When hexagonal Ta<sub>3</sub>Te<sub>4</sub> in P6<sub>3</sub>/m is calculated with MACE-MPA-0 (machine-learned potential), the polycrystalline shear modulus in the Voigt-Reuss-Hill approximation is 33.79 GPa, the E<sub>VRH</sub> is 85.01 GPa, the c<sub>11</sub> is 81.36 GPa, the c<sub>12</sub> is 30.85 GPa, the c<sub>13</sub> is 50.41 GPa and the c<sub>33</sub> is 125.1 GPa.

When cubic PbZrO<sub>3</sub> in Pm-3m (Pmmm initial structure) is calculated with DFT-PBEsol, the E<sub>f</sub> is -2.48 eV/atom.

We ran DFT (LDA) on I-AuBr and found that its calculated smallest valence-to-conduction band gap at the same k-point is 1.600 eV.

We ran DFT-PBE on monoclinic RuNi<sub>3</sub>N in C2/m and found that its cell volume per atom is 10.8 Å³/atom.

When Mn3Al in I4/mmm is calculated with DFT (LDA), the net magnetic moment μ is 0.28 μB/atom.

We ran DFT-PBEsol on trigonal ZnSiN<sub>2</sub> in P3m1 and found that its lowest optical-branch frequency at the BZ center (negative for an imaginary mode) is 160.5 cm^-1.

We ran PET-MAD-S 1.6 (machine-learned potential) on monoclinic Ti<sub>2</sub>VCN<sub>2</sub> in C2 (atomic ordering with C2 symmetry) and found that its K<sub>0</sub> is 263 GPa.

We ran DFT-PBEsol on orthorhombic Li<sub>2</sub>TiTa in Pmm2 (same cell size and shape as Li<sub>2</sub>ScTa) and found that its near-Fermi-level density of states (DOS, window half-width ≈ 0.2 eV) is 0.734 states/eV per atom and its ⟨v<sub>F</sub>⟩ is 3.444 10⁵ m/s.

When orthorhombic ordered Sn<sub>0.125</sub>Ge<sub>0.125</sub>Si<sub>0.75</sub> in Amm2 is calculated with LAK, the calculated smallest valence-to-conduction band gap at the same k-point is 0.948 eV.

When rock-salt TiN (uniaxial strain ∥ [001]: +1.5%) is calculated with DFT-PBE, the cell volume per atom is 9.7 Å³/atom. Experiment gives unstrained TiN (Fm-3m) a volume of 9.51 Å³/atom (diffraction).

We ran PET-OMat-S (machine-learned potential) on rhombohedral HfMoC<sub>2</sub> in R-3m and found that its E<sub>f</sub> is -0.52 eV/atom.

We ran DFT-PBE on rhombohedral W<sub>3</sub>Zr<sub>2</sub>N<sub>5</sub> in R-3m and found that its density is 12.19 g/cm³, its average nearest-neighbor distance is 2.191 Å, its lattice constant a is 3.168 Å, its c is 37.81 Å and its average distance from the W site to its 6 nearest neighbors is 2.197 Å.

When orthorhombic TiGeO<sub>4</sub> in Pmn2<sub>1</sub> (same cell size and shape as SnGeO<sub>4</sub>) is calculated with RPBE, the calculated smallest valence-to-conduction band gap at the same k-point is 1.447 eV.

We ran DFT-PBE on BaSrRu2O6 in P4/mmm (+2% uniaxial strain along [110], other dimensions held) and found that its average nearest-neighbor distance is 2.168 Å, its shortest bond length from O to its first coordination sphere is 1.976 Å and its longest center-to-vertex distance in the O coordination polyhedron is 2.026 Å.

We ran DFT (LDA) on Pb2GeSn in P3m1 and found that its near-Fermi-level density of states (DOS, window half-width ≈ 0.2 eV) is 0.406 states/eV per atom.

When cubic ZrN in F-43m (same cell size and shape as NbN) is calculated with SevenNet-0 (machine-learned potential) (remark: without LO-TO splitting), the ω<sub>max</sub>(Γ) is 445 cm^-1.

When TiWCN in P3 is calculated with DFT-PBE, the calculated band-gap energy is 0.00 eV.

When 9R Li in R-3m (-1% uniaxial strain along [0001]) is calculated with DFT-PBEsol, the cell volume per atom is 20.0 Å³/atom. Experiment gives unstrained Li (R-3m) a volume of 21.06 Å³/atom (20 K, diffraction).

We ran DFT-PBE on SnS2 in Fd-3m (+2.25% biaxial strain in the (001) plane, other dimensions held) (remark: doubtful) and found that its orientationally averaged effective hole mass (harmonic average) is 1.111 m_e.

We ran DFT-r2SCAN on ω-Nb (remark: doubtful: the average over energy may be far from the value at the Fermi level itself, and can even change the other way) and found that its near-Fermi-level density of states (DOS, window half-width ≈ 0.2 eV) is 0.929 states/eV per atom.

We ran DFT-PBEsol on LiAgF2 in P4/mmm (remark: without LO-TO splitting) and found that its ω<sub>max</sub>(Γ) is 353 cm^-1.

When Cd2ZnTe3 in Imm2 (+1.5% uniaxial strain along [001], other dimensions held) is calculated with DFT-r2SCAN, the E<sub>strained</sub> − E<sub>unstrained</sub> is 1.323 meV per atom and the σ<sub>uniaxial</sub> (tensile > 0) is 0.854 GPa.

We ran DFT-HSE06 on rock-salt PbTe and found that its calculated smallest valence-to-conduction band gap at the same k-point is 1.079 eV. When it is measured, the smallest direct gap is 0.32 eV (rocksalt, 300 K).

When CdZnSe2 in R3m is calculated with AM05, the cell volume per atom is 25.9 Å³/atom.

When orthorhombic SrCrMnO<sub>4</sub> in Pmmn is calculated with PBE+U, the cell volume per atom is 13.3 Å³/atom.

When K2S3 in Cmc21 (+1.5% biaxial strain in the (001) plane) is calculated with r²SCAN+D3(BJ)-ATM, the static dielectric constant κ is 6.7.

When monoclinic ordered WS<sub>1.5</sub>Se<sub>0.5</sub> in Cm (-1% (100) biaxial strain) is calculated with PBE+D3(BJ), the lattice constant a is 12.48 Å, the lattice parameter b is 3.156 Å, the c is 5.460 Å, the density is 8.473 g/cm³, the average nearest-neighbor distance is 2.421 Å and the shortest bond length from S to its first coordination sphere is 2.398 Å.

We ran PET-OMAD-S+D3(BJ) (machine-learned potential) on orthorhombic Ga<sub>2</sub>AlAs<sub>3</sub> in Imm2 (+2% (001) biaxial strain) and found that its E<sub>strained</sub> − E<sub>unstrained</sub> is 5.244 meV per atom and its ⟨σ<sub>∥</sub>⟩ (tension positive) is 1.854 GPa.

When monoclinic InSe in C2/m is calculated with r²SCAN+D3(BJ), the lattice constant a is 11.72 Å, the lattice parameter b is 4.103 Å, the c is 4.761 Å, the density is 5.991 g/cm³, the average nearest-neighbor distance is 2.677 Å and the β (conventional cell) is 110.3 °. When InSe (phase not stated) is measured, the density is 5.55 g/cm³.

We ran DFT (LDA) on orthorhombic ordered Hf<sub>0.75</sub>Zr<sub>0.25</sub>O<sub>2</sub> in Pmm2 (uniaxial strain ∥ [001]: +1%) and found that its lattice constant a is 3.532 Å, its lattice parameter b is 7.063 Å, its c is 5.136 Å, its density is 9.780 g/cm³, its average nearest-neighbor distance is 2.051 Å and its shortest bond length from Zr to its first coordination sphere is 2.064 Å.

When AlIn2GaO6 in R3 (-4.5% biaxial strain in the (0001) plane, other dimensions held) is calculated with DFT-PBEsol, the E<sub>strained</sub> − E<sub>unstrained</sub> is 77.10 meV per atom and the ⟨σ<sub>∥</sub>⟩ (tension positive) is -27.54 GPa.

We ran DFT-r2SCAN on rhombohedral ordered Ge<sub>0.9</sub>Si<sub>0.1</sub> in R3m (uniaxial strain ∥ [11-20]: -2%) and found that its calculated smallest valence-to-conduction band gap at the same k-point is 0.664 eV.